Computed values

orthorhombic MgSiN2 [Pna21, orthorhombic]
functional: r2SCAN
calculated band-gap energy: 4.61 eV
experiment: MgSiN2 (wurtzite-type superstructure, orthorhombic, Pna21): band gap = 5.6 eV (powder, X-ray absorption and emission spectroscopy)

cubic OsSi [Pm-3m, cubic]
functional: a learned potential, harmonic, on a structure that the potential relaxed and DFT didn't
lowest Γ-point optical phonon frequency from a machine-learned potential (negative if imaginary): 245 cm⁻¹
ML-potential frequency of the top Gamma-point phonon excluding the LO shift: 245 cm⁻¹
MLIP-predicted frequency of the softest cell-doubling mode (negative for an unstable mode): 99 cm⁻¹
most negative phonon frequency (MLIP, 0 if no imaginary modes): 0 cm⁻¹
MLIP maximum phonon frequency: 515 cm⁻¹
average phonon frequency from a machine-learning interatomic potential: 238 cm⁻¹

monoclinic AuHgMgLuS4 [P2/m, monoclinic]
functional: HSEsol
ε(0): 9.4

InWO4 [Pmn21], element: O
functional: r²SCAN, initial state alone
mean initial-state O 1s core-level binding energy: 527.95 eV
site-to-site spread (max − min) of O 1s binding energies in the initial-state approximation: 0.32 eV

rhombohedral Ra7ThB6O18 [R-3, rhombohedral], temperature: 300
functional: r2SCAN
lattice contribution to the thermal conductivity at 300 K, maximized over direction (Boltzmann equation, r2SCAN functional): 0.77 W/(m·K)
average lattice thermal conductivity κL at 300 K without isotope scattering (Boltzmann transport equation, r2SCAN): 0.65 W/(m·K)
τ_4ph⁻¹/τ_tot⁻¹ for heat-carrying modes (r2SCAN-BTE, T = 300 K): 32.1 %
phonon mean free path at 50% cumulative lattice thermal conductivity at 300 K (BTE, r2SCAN): 4.9 nm
phononic thermal conductivity κph parallel to the crystallographic a axis at 300 K from the BTE at the r2SCAN level: 0.59 W/(m·K)
phonon thermal conductivity along b at 300 K from r²SCAN Boltzmann transport calculations: 0.59 W/(m·K)

monoclinic ordered SiTe0.5S1.5 [P21, monoclinic]
functional: Boltzmann equation in r²SCAN+rVV10
Wigner coherence term as a fraction of the total lattice thermal conductivity at 300 K (r2SCAN, Boltzmann transport): 2.17 %
ratio of maximum to minimum directional lattice thermal conductivity at 300 K from the Boltzmann transport equation with the r2SCAN functional: 6.61
worst-direction phonon thermal conductivity kph at 300 K (Boltzmann transport, r2SCAN): 0.76 W/(m·K)
mean phonon Γ/ω at 300 K (r2SCAN BTE): 0.91 %
direction-averaged lattice thermal conductivity κL at 300 K from dispersion-corrected r2SCAN: 2.7 W/(m·K)

rhombohedral TiRh2MgO6 [R3, rhombohedral]
functional: PBEsol, quasi-harmonic to first order
αL (directional mean, 300 K, PBEsol): 5.5 10⁻⁶/K
average linear thermal expansion coefficient from 300 to 1000 K calculated with PBEsol: 7.2 10⁻⁶/K
Grüneisen γ (PBEsol, 300 K): 1.16
isochoric thermal pressure coefficient at 300 K calculated with the PBEsol functional: 3.46 MPa/K

tetragonal Ga3Ir2Ru2Hf [P-4m2, tetragonal]
functional: r²SCAN+rVV10
net magnetic moment μ: 0.00 Bohr magnetons per atom

trigonal In3AuPd2Ti3Li2 [P3m1, trigonal], (01-12) slab
functional: r2SCAN
remark: may be polar
surface energy γ: 1.53 J/m^2

cubic VCu3Se4 [P-43m, cubic], temperature: 300
functional: r2SCAN
lattice thermal conductivity along the c axis at 300 K (BTE, r2SCAN): 7.34 W/(m·K)
experiment: thermal conductivity = 3.7 W/(m K) (polycrystal, 323 K)

hexagonal PtIrRe6 [P-6m2, hexagonal]
functional: r2SCAN
E_f: -0.26 eV/atom

Ge3SiS8 [I-4]
functional: optB86b-vdW
mean atomic volume: 23.5 Å³/atom

orthorhombic TbSb2 [Cmce, orthorhombic]
functional: r²SCAN+rVV10
mean atomic volume: 27.5 Å³/atom

rhombohedral Y3O [R-3c, rhombohedral]
functional: r2SCAN
E_f: -1.51 eV/atom

beta-AuSe
functional: optB86b-vdW
density: 9.87 g/cc
energy above the convex hull of competing phases: -23 meV atom⁻¹
density of states at the Fermi level: 0.12 per eV per atom

tetragonal Bi3Na4 [I4/mmm, tetragonal]
functional: r²SCAN, for the best-conducting or the mean polarisation
Epl of the lowest plasmon mode (best-conducting or average polarization): 4.10 eV

rhombohedral Pd2Ni2Ag6LiNaO12 [R3, rhombohedral], temperature: 600, bands: hse06, carriers: electrons, doping: 19
functional: strained cells' levels (r²SCAN, without spin-orbit coupling)
electron deformation potential: 3.1 eV

hexagonal LuLa3BaSi3O13 [P63, hexagonal]
functional: r2SCAN
net magnetic moment μ: 0.00 Bohr magnetons per atom

orthorhombic CuPO3 [P212121, orthorhombic], temperature: 300
functional: Boltzmann equation in PET-MAD, on a structure that the potential relaxed and DFT didn't
wave-like tunneling fraction of κL at 300 K from the Boltzmann transport equation with a machine learning potential: 21.00 %
4ph share of the total scattering rate of heat-carrying phonons at 300 K (phonon BTE with an ML potential): 21.0 %
MLIP-BTE mean free path Λ50 at 50% thermal conductivity accumulation at 300 K: 2.6 nm
aa component of the lattice thermal conductivity tensor at 300 K (phonon Boltzmann equation, ML interatomic potential): 1.37 W/(m·K)
b-axis lattice thermal conductivity at 300 K (machine-learned interatomic potential, phonon BTE): 1.11 W/(m·K)
phonon thermal conductivity along the c axis at 300 K from the BTE with an ML potential: 1.74 W/(m·K)

cubic SnCu2Li [Fm-3m, cubic], (331) slab
functional: r2SCAN
remark: perhaps lowered by a distortion
surface energy γ: 0.85 J/m^2

orthorhombic InKSe2 [Pbca, orthorhombic]
functional: r2SCAN
shear modulus: 7 GPa
E: 19 GPa

Be2(NH3)B2N2F4 [R3], (0001) surface
functional: r²SCAN+rVV10
remark: may be polar
surface energy γ: 0.19 J/m^2

rhombohedral PtBa4 [R-3m, rhombohedral]
functional: r²SCAN+rVV10
B0: 13 GPa

triclinic CdAgCaO3 [P-1, triclinic]
functional: r2SCAN
mean atomic volume: 13.3 Å³/atom

monoclinic MoWTiO8 [P21, monoclinic]
functional: r2SCAN
electronic contribution to the dielectric constant from r2SCAN: 6.01

rhombohedral Hf4CN3 [R-3m, rhombohedral]
functional: r²SCAN, for the best-conducting or the mean polarisation
remark: above a zero of ε1 at 2.86 eV that is too damped to count
Epl of the lowest plasmon mode (best-conducting or average polarization): 18.68 eV

Ba2In4AsP3 [P3m1]
functional: r²SCAN+rVV10
mean atomic volume: 28.2 Å³/atom

monoclinic SnPd3O8 [P2/m, monoclinic]
functional: r2SCAN
shear modulus: 35 GPa
E: 89 GPa

monoclinic Ac2Si2O7 [P21/c, monoclinic]
functional: r2SCAN
shear modulus: 38 GPa
E: 100 GPa

IrZnGa2 [P42nm], temperature: 600, bands: hse06, carriers: holes, doping: 19
functional: strained cells' stresses (r²SCAN)
P-wave modulus (AMSET input): 220 GPa

NaTiO2 [Pmmn]
functional: r2SCAN
E_f: -2.66 eV/atom

monoclinic WSnO4 [P21/c, monoclinic]
functional: r2SCAN
intermediate-to-maximum principal plasma frequency ratio: 0.90
flat-surface absorptance averaged over the solar spectrum: 75 %
luminous transmittance in daylight (200 nm film): 1 %
−ε1/ε2 at 555 nm: 0.00
R(555 nm): 20 %
difference in reflectivity between polarization directions at a wavelength of 555 nm: 26 points